KCO (I4/mmm) by DFT (r2SCAN) => V/N 16.2 Å³ per atom
BaRuSbF (P4/nmm) by DFT (r2SCAN) => V/N 22.9 Å³ per atom
Mg(ClO4)2 (I-4m2) by r2SCAN+rVV10 => V/N 11.4 Å³ per atom; vs experiment: Mg(ClO4)2 (P21/c): volume 12.82 Å³/atom (296 K, diffraction)
BaFeBe2H8 (R-3m) by DFT (r2SCAN) => V/N 12.6 Å³ per atom
Ag2ZnSiO4 (Pc) by DFT (PBE) => V/N 13.5 Å³ per atom; vs experiment: volume 12.98 Å³/atom (diffraction)
Zr3FeOs5 (R-3m) by DFT (PBE) => V/N 16.6 Å³ per atom
Al2(BO3)F3 (R32) by DFT (r2SCAN) => V/N 8.7 Å³ per atom
Sc2MgC (P-3m1) by DFT (r2SCAN) => V/N 19.2 Å³ per atom
Hf2Hg (I4/mmm) by DFT (r2SCAN) => V/N 21.5 Å³ per atom
CrSnF4 (I4/mcm) by r2SCAN+U => V/N 14.7 Å³ per atom
BrCl (bromine chloride) (P-1) by r2SCAN+rVV10 => V/N 30.6 Å³ per atom
Tl2Hf(BO3)2 (R-3m) by DFT (r2SCAN) => V/N 14.4 Å³ per atom
SrCaLa (P-3m1) by DFT (r2SCAN) => V/N 45.5 Å³ per atom
LaPtP (P6_3/mmc) by DFT (r2SCAN) => V/N 21.2 Å³ per atom
La2CuSnO6 (P2_1/c) by r2SCAN+rVV10 => V/N 13.0 Å³ per atom
NaScTi2O6 (R-3) by DFT (r2SCAN) => V/N 11.4 Å³ per atom